First-principles data

| Compound | Symmetry | System | Functional | Remark | Result | experiment |
|---|---|---|---|---|---|---|
| tetragonal UCuP₂ | I4/mmm | (001) plane strained biaxially by +3% | DFT (PBEsol) | - | lattice parameter a 3.834 angstrom; unit cell dimension c 17.49 angstrom; density ρ 9.390 g/cm^3; mean NN distance 2.562 angstrom; d_min(Cu–first shell) 2.406 angstrom; longest center-to-vertex distance in the Cu coordination polyhedron 2.711 angstrom | unstrained UCuP2 (I4/mmm): a = 3.803 Å (tabulated in-plane U-U distance); unstrained UCuP2 (tetragonal): density = 9.01 g/cm³ |
| MnGe4S5 | I4 | - | PET-OMat-S (machine-learned potential) | not the ground state; without LO-TO splitting | highest Γ-point phonon frequency 237 cm-1 | - |
| tetragonal Mo₃Co₄Ni₅ | P4/mmm | cell parameters taken from Fe₃Co₄Ni₅ | DFT-LDA | - | density of states N(E) averaged over approximately EF ± 0.4 eV 1.188 states/eV per atom | - |
| rhombohedral InAl₄As₄Sb | R3m | biaxially strained by +1% in the (0001) plane, cell otherwise fixed | HSE06 hybrid DFT | - | mean NN distance 2.507 angstrom; d_min(As–first shell) 2.454 angstrom; longest center-to-vertex distance in the As coordination polyhedron 2.651 angstrom | - |
| rhombohedral Nb₆Re | R3̄ | - | GFN1-xTB (tight binding) | - | frequency of the lowest Γ-point optical mode (negative values denote imaginary frequencies) 86.24 cm-1 | - |
| trigonal FrCu₃S₂ | P3̄m1 | - | PET-MAD-S 1.6+D3(BJ) (machine-learned potential) | doubtful: it relaxed to a cell whose proportions differ from the given one's by over 8% | bulk modulus B0 16 GPa | - |
| tetragonal YSc₄Ru₅ | P4/mmm | - | MACE-MPA-0 (machine-learned potential) | - | E_f -0.46 eV per atom | - |
| triclinic C₁₆H₄₈Ge₄In₂P₂ | P1̄ | - | rVV10 | doubtful | hole effective mass (harmonic mean over directions) 5.707 m_0 | - |
| La2Pt3Hg3 | Amm2 | - | DFT (PBEsol) | - | density of states N(E) averaged over approximately EF ± 0.2 eV 0.535 states/eV per atom | - |
| Hf7Ni6 | R-3m | on the lattice of Ti7Ni6 | DFT (PBEsol) | - | density of states N(E) averaged over approximately EF ± 0.4 eV 0.816 states/eV per atom | - |
| orthorhombic TiAl₂ | Pmmn | (001) plane strained biaxially by -0.75% | rSCAN | - | density of states N(E) averaged over approximately EF ± 0.2 eV 0.649 states/eV per atom | - |
| Ni2Ti3Cu3Al2 | Pm | - | EAM (force field) | - | arithmetic mean of the Voigt and Reuss shear moduli 33.70 GPa; Young's modulus E in the Hill approximation 89.60 GPa; isotropic Poisson ratio (VRH) 0.330; vL (polycrystal) 4.762 km/s; speed of sound (shear waves, polycrystal) 2.401 km/s; Debye temperature from elastic constants 329.7 K | - |
| Ru3Ge | Fm-3m | - | r2SCAN+rVV10 | - | calculated VBM–CBM gap 0.00 eV | - |
| orthorhombic V₂CoSn | Immm | - | PET-OMat-S (machine-learned potential) | - | E_f -0.05 eV per atom | - |
| tetragonal AlSr₂NbO₆ | P4/mmm | P4/mmm ordering, 67% unlike pairs | SevenNet-l3i5 (machine-learned potential) | - | E_f -2.91 eV per atom | - |
| monoclinic NbP₂ | C2/m | (001) plane strained biaxially by +1% | PET-MAD-S 1.6+D3(BJ) (machine-learned potential) | - | atomic volume 16.0 Å3/atom | - |